Calculated properties

α-LiSiNO / DFT (r2SCAN) / calculated largest energy gap near the Fermi level: 6.169 eV / calculated HOMO-LUMO gap: 6.169 eV
Al2InAsSb2 (space group I-4m2, No. 119), neutral In_i, 30-atom supercell / WC / calculated largest energy gap near the Fermi level: 0.203 eV / calculated HOMO-LUMO gap: 0.000 eV
ordered SnS1.5Se0.5 (space group R-3m, No. 166) / DFT-PBEsol / calculated largest energy gap near the Fermi level: 0.630 eV / calculated HOMO-LUMO gap: 0.630 eV
SnPbS2 (space group Amm2, No. 38), neutral S_Pb, 24-atom supercell / hybrid DFT (HSE06) / calculated largest energy gap near the Fermi level: 0.465 eV / calculated HOMO-LUMO gap: 0.465 eV / total magnetic moment per cell: 2 Bohr magnetons / maximum spin magnetic moment on a single atom: 0.665 Bohr magnetons [experimental value: undoped SnPbS2 (Pnma): optical gap = 1.05 eV]
ordered Ga0.5Al1.5O3 (space group Cm, No. 8), neutral Va_Al (site 1 of 3), 30-atom supercell / RPBE / calculated largest energy gap near the Fermi level: 3.293 eV / calculated HOMO-LUMO gap: 0.032 eV [experimental value: Ga0.5Al1.5O3 (alloy, R-3c): band gap = 7.88 eV (film, XPS energy-loss onset)]
moissanite-6H (SiC) / hybrid DFT (HSE06) / calculated largest energy gap near the Fermi level: 2.966 eV / calculated HOMO-LUMO gap: 2.966 eV [experimental value: band gap = 3.03 eV (6H)]
Al6PAs2Sb3 (space group Pm, No. 6) / HSE06@PBE / calculated largest energy gap near the Fermi level: 1.235 eV / calculated HOMO-LUMO gap: 1.235 eV
ScAl3N4 (space group Pm-3m) / DFT (r2SCAN) / calculated largest energy gap near the Fermi level: 2.583 eV / calculated HOMO-LUMO gap: 2.583 eV
InScYN3 (space group I4mm, No. 107) / DFT (r2SCAN) / calculated largest energy gap near the Fermi level: 1.065 eV / calculated HOMO-LUMO gap: 1.065 eV
ordered Ga1.5Al0.5O3 (space group Cm, No. 8), N_O (site 3 of 6), doped with 16.7% nitrogen / DFT (LDA) (remark: doubtful) / calculated largest energy gap near the Fermi level: 1.846 eV [experimental value: Ga1.5Al0.5O3 (alloy, monoclinic beta, C2/m): band gap = 5.15 eV (film, XPS energy loss onset)]
PbPSe3 (space group P21/c, No. 14), S_Se (site 1 of 3), 1 out of 24 / revTPSS / calculated largest energy gap near the Fermi level: 1.744 eV / calculated HOMO-LUMO gap: 1.744 eV [experimental value: undoped PbPSe3 (P21/c): band gap = 1.88 eV]
YLuO2F2 (space group R3m, No. 160) / r2SCAN+D3(BJ) / calculated largest energy gap near the Fermi level: 5.635 eV / calculated HOMO-LUMO gap: 5.635 eV